DFT results

r2SCAN+D3(BJ) gives the (1 0 0) face of GaAl2Sb2As (Imm2, #44) (thickness t = 8.6 Å) an ionization potential of 5.19 eV. r2SCAN predicts that Au substituting for Pt in PtHgIn (P42/mmc) (25% Au) (remark: doubtful: the k-mesh, or the interpolation on it, may be too coarse) has an electronic density of states near the Fermi level (within about 0.4 eV) of 0.364 states/eV per atom. r2SCAN gives YLuCl6 (C2, #5) a hole effective mass m_h* harmonically averaged over directions of 1.496 m_e. LDA gives a neutral Al interstitial (Al_i) in Ga2Al3Sb4As (Cm, #8) (30-atom supercell, elemental reference states) (remark: doubtful: it includes the strain energy of another functional's geometry) a defect formation enthalpy ΔH_f of 1.12 eV. MACE-MPA-0 (machine-learned potential) predicts that Nb2GaC (P63/mmc) has an E_f of -0.56 eV/atom. PBE+SOC gives a (100)-oriented film of WMoSi4 (approximately 8 Å in thickness, {001}-oriented with respect to the parent tetragonal axes) an electronic density of states near the Fermi level (within about 0.2 eV) of 0.539 states/eV per atom. Experimentally, Na2SeO3 (P21/c) has a formation enthalpy of -958.6 kJ/mol (298 K). MACE-MPA-0+D3(BJ) (machine-learned potential) gives Na2SeO3 (P321) an E_f of -1.63 eV/atom. Measurements on unstrained Ga2PAs (alloy, F-43m) find a band gap of 2.0 eV (300 K). LDA predicts that Ga2PAs (Cm, #8) (biaxial ε_∥ = -0.75% in (11-20) ∥ {110}_cubic) has a calculated width of the largest electronic gap close to E_F of 1.019 eV and a calculated gap between the highest occupied and lowest unoccupied levels of 1.019 eV. PBE+D3(BJ) gives NbO2 (P6_3/mmc, #194) an electronic density of states near the Fermi level (within about 0.2 eV) of 0.695 states/eV per atom. PBEsol predicts that an Al dopant on a Zn site (Al_Zn) in Ir2ZnB2 (I4/mmm, #139) (substitution level 1/5) has a calculated gap between the highest occupied and lowest unoccupied levels of 0.000 eV. HSE06@PBE gives the (0 0 1) face of rock salt NaBr (thickness t = 11.8 Å) an ionization potential of 7.22 eV. LDA gives the (0 1 0) face of InI (Cmcm, #63) (thickness t = 6.2 Å) a conduction band minimum below the vacuum level of 3.00 eV. PBEsol gives Ti3ZrO8 (P-42m) a highest Γ-point phonon frequency of the simulation cell of 769.8 1/cm. SCAN gives a neutral Si-site vacancy (V_Si) (site 1 of 2) in GeSi2N4 (P2_1/m, #11) (28 atoms/cell) a largest local magnetic moment (spin contribution) of 0.767 μ_B. HSE06 predicts that a 2D form of ZrSe2 has a conduction band minimum below the vacuum level of 4.96 eV. vdW-DF2 predicts that a Cl dopant on a S site (Cl_S) in CdI2-type HfS2 (substitution level 1/18) (remark: doubtful: it includes the strain energy of another functional's geometry) has a ΔE_sub of -0.01 eV. LDA gives the (11-20) surface of AlNbN2 (R-3m) (5.7 Å film) a WF of 4.14 eV. PBEsol predicts that the (1 0 0) face of Ru3Co (Imm2, #44) (thickness t = 4.0 Å) has an electronic density of states near the Fermi level (within about 0.2 eV) of 1.374 states/eV per atom, a spin polarization P close to the Fermi level of 4.11 % and a largest local magnetic moment (spin contribution) of 1.668 μ_B. PBE predicts that the (100) surface of Hf4PdCd (C2/m) (17.8 Å film) has a WF of 3.93 eV. r2SCAN gives YScTa2O8 (P2, #3) an a-axis length of 4.973 angstrom, a unit-cell parameter b of 5.685 angstrom and a cell length c of 5.201 angstrom. r2SCAN predicts that Zn substituting for Al in zinc-blende AlP (F-43m) (1 in 16) (remark: doubtful: it includes the strain energy of another functional's geometry) has a ΔE_sub of 1.79 eV. PET-OMat-S (machine-learned potential) predicts that a neutral N-site vacancy (V_N) (site 1 of 2) in beta-Si3N4 (N-rich case, periodic cell with 28 atoms) has a defect formation enthalpy ΔH_f of 4.72 eV. PET-MAD-S 1.6 (machine-learned potential) gives a sheet of TiSSe (R3m) (1 layer) (remark: doubtful: it includes the strain energy of another functional's geometry) an E_f of -1.25 eV/atom. PBE gives a 2D form of CuSnO2 (P4mm, #99) (layer count 4) (remark: doubtful) an electronic density of states near the Fermi level (within about 0.2 eV) of 0.385 states/eV per atom. In the lab, TiO2 (rutile, P42/mnm) shows a mean surface energy of 2.2 J/m² (anhydrous surface). MACE-MPA-0 (machine-learned potential) predicts that the (1 1 0) face of TiO2-B (thickness t = 7.2 Å) has a surface energy per unit area of 0.51 J/m2. In experiments on NbN (phase not stated), the work function is 3.92 eV. LDA predicts that the (10-10) surface of delta′-NbN (P63/mmc) (10.3 Å film) has a WF of 3.32 eV. PBEsol+D3(BJ) gives Tl4Al4P4Sb3As (P3m1, #156) (remark: doubtful: it includes the strain energy of another functional's geometry) an E_f of 0.08 eV/atom. revPBE predicts that the (001) surface of B20 RuGe (P213) (7.2 Å film) (remark: doubtful: it includes the strain energy of another functional's geometry) has a surface energy per unit area of 1.48 J/m2. PBE gives Br substituting for S in Li2Mg3As2S (P4/mmm) (1 in 4) an a-axis length of 3.917 angstrom, a cell length c of 9.603 angstrom, an avg. dopant–NN distance (6 neighbors) of 2.833 angstrom and a relative change in volume per atom of 1.600 %. RPBE predicts that a neutral O-site vacancy (V_O) (next to 3 Be and 1 Mg) in BeMgO2 (P3m1, #156) (36-atom supercell, elemental reference states) (remark: doubtful: it includes the strain energy of another functional's geometry) has a defect formation enthalpy ΔH_f of 5.86 eV. r2SCAN+rVV10 gives WSeS (Cm) (remark: doubtful: it includes the strain energy of another functional's geometry) a ΔE_mix vs. R3m WS2 and R3m WSe2 of -0.734 meV atom⁻¹. optB88-vdW gives a (101) film of Co2B (about 8 Å thick, with C for the outermost B) an electronic density of states near the Fermi level (within about 0.2 eV) of 1.183 states/eV per atom, a spin polarization P close to the Fermi level of -54.26 % and a largest local magnetic moment (spin contribution) of 1.119 μ_B.